Computed values

## L12 NbRh3, +3% (110) biaxial strain
PET-OMat-S (machine-learned potential) results
lowest q = 0 optical phonon frequency ν_opt (minus sign if imaginary): 95.54 cm^-1

## AuIrO2 in P6_3/mmc, No. 194
HISS results
bulk modulus K: 214 GPa

## CV2 in P-3m1, No. 164, under uniaxial strain of +3% in the [0001] direction
r2SCAN results
atomic volume: 11 Å^3/atom
lab value: unstrained CV2 (Pbcn): volume 10.99 Å³/atom (diffraction)

## NiCuSn4 in P4/mmm, No. 123
HSE06 results
atomic volume: 21 Å^3/atom

## AlPSe3 in C2/m
r2SCAN+D3(BJ) results
theoretical Eg (direct): 0.909 eV

## Ru2Pt in P-62m, No. 189
r2SCAN+rVV10 results
N(E) within ~0.2 eV of EF: 1.157 states/eV per atom

## zinc monosulfide (ZnS) in P3m1, No. 156, sheared by +3.6% between the [0001] and [1-100] axes
r2SCAN results
static dielectric constant κ: 8
lab value: unstrained ZnS (phase not stated): static permittivity 8.4 (radar frequency)

## La2Ir2Ag in Immm, No. 71
PBEsol results
atomic volume: 22 Å^3/atom

## beta-strontium carbodiimide, under 4 GPa
TPSS results
reciprocal of the direction-averaged inverse hole effective mass: 0.853 mₑ

## Sc6AlSn in P4/mmm, No. 123
BEEF-vdW results
N(E) within ~0.2 eV of EF: 1.751 states/eV per atom

## AlB4P3As2 in R3m, No. 160, under 1.5 GPa
SG4 results
atomic volume: 14 Å^3/atom

## TaPt8 in I4/mmm, No. 139, under uniaxial strain of +1.6% in the [100] direction
vdW-DF2 results
theoretical E_gap: 0.0 eV

## Ti2TaMoNb2C6 in C2, No. 5, -1.5% (001) biaxial strain
PET-MAD-S 1.6 (machine-learned potential) results
atomic volume: 11 Å^3/atom

## aluminum orthoniobate (AlNbO4) in P2/c, No. 13, +2% biaxial strain in (100), no Poisson relaxation
PBEsol results
static dielectric constant κ: 27
lab value: unstrained AlNbO4 (C2/m): static permittivity 12 (ceramic, at microwave frequency)

## Ruddlesden-Popper dibarium stannate in I4/mmm, No. 139, under uniaxial strain of +1% in the [110] direction
PBEsol results
strain energy per atom: 0.747 meV/atom
applied uniaxial stress (σ > 0 for tension): 1.469 GPa

## AlGa2NAs2 in Imm2, No. 44
LAK results
remark: doubtful: the gap is so narrow that the bands may be inverted
reciprocal of the direction-averaged inverse hole effective mass: 0.151 mₑ

## GaB7N8 in P3m1
r2SCAN results
κl,avg (300 K): 116.1 W/(m K)
phonon thermal conductivity κph in the plane normal to c at 300 K: 111.6 W/(m K)
κph ∥ c at 300 K: 125.1 W/(m K)
isotopically pure lattice thermal conductivity κ_pure at 300 K, averaged over x, y and z: 134.2 W/(m K)

## Ti3NbCN3 in R3m, No. 160
PET-MAD-S 1.6 (machine-learned potential) results
C44: 180.9 GPa
ν_VRH: 0.252
longitudinal sound speed in the polycrystalline material: 8.723 km s⁻¹
transverse wave speed cT in a polycrystalline solid: 5.026 km s⁻¹
Debye temperature from elastic constants: 770.3 K

## GaBNAs in P-6m2, No. 187, -3% biaxial strain in (0001), no Poisson relaxation
HSE06+D3 results
theoretical E_gap: 0.5 eV

## MgSnO3 in P21/m, -2.4% uniaxial strain along [010], other dimensions held
PBEsol results
lowest q = 0 optical phonon frequency ν_opt (minus sign if imaginary): 90.98 cm^-1

## Ti2ZnGa3 in R-3m, No. 166
r2SCAN results
crystal density: 6.801 g/cm^3
average nearest-neighbor distance: 2.642 angstrom
a: 5.083 angstrom
cell length c: 12.12 angstrom
average Ti-site bond length (16 nearest neighbors): 2.987 angstrom

## Ta3Cu in Pm-3n, No. 223
EAM (force field) results
bulk modulus K: 126 GPa

## AlBAs2 in P-4m2, No. 115, +0.75% (001) biaxial strain
optB88-vdW results
strain energy per atom: 1.059 meV/atom
mean in-plane stress (negative in compression): 1.203 GPa

## IrAg2CuAl4 in P3m1, -0.8% uniaxial strain along [11-20]
r2SCAN results
a: 4.226 angstrom
cell length c: 8.152 angstrom
crystal density: 7.679 g/cm^3
average nearest-neighbor distance: 2.544 angstrom
shortest Cu nearest-neighbour distance: 2.430 angstrom
longest Cu–X distance (X = first-shell neighbor): 2.925 angstrom

## Cs2SrCdBr6 in Fm-3m, No. 225
r2SCAN results
remark: doubtful
reciprocal of the direction-averaged inverse hole effective mass: 1.468 mₑ

## BiSbTe3 in P2/m, No. 10, under 1.5 GPa
PET-OMAD-S+D3(BJ) (machine-learned potential) results
atomic volume: 30 Å^3/atom

## K2Ca2I5Br in Amm2, No. 38
PBEsol results
reciprocal of the direction-averaged inverse hole effective mass: 0.905 mₑ
Voigt–Reuss–Hill shear modulus: 8.36 GPa
Hill-averaged Young's modulus: 21.58 GPa
Γ-point frequency of the computational cell's topmost phonon branch: 198.6 cm^-1
mixing energy relative to KCaBr3 and KCaI3 in the Cmcm structure: -2.590 meV/atom
ν_VRH: 0.290

## InSiS3 in P-31m
rVV10 results
formation energy from the elements: -0.7 eV/atom

## ScNi2P2 in P-3m1, No. 164
PET-OMat-S (machine-learned potential) results
remark: without LO-TO splitting
highest phonon wavenumber at q = 0 (without LO–TO splitting): 373 cm^-1

## K2CdPbO4 in I-42m
r2SCAN results
me*: 0.40 mₑ

## CoCuPd8 in Cmmm, No. 65, under 6 GPa
GAM results
N(E) within ~0.2 eV of EF: 1.479 states/eV per atom
spin polarization near the Fermi level: -65.01 %
maximum local spin moment: 2.262 μB

## ScRhCuZn in F-43m, No. 216
LAK results
formation energy from the elements: -0.5 eV/atom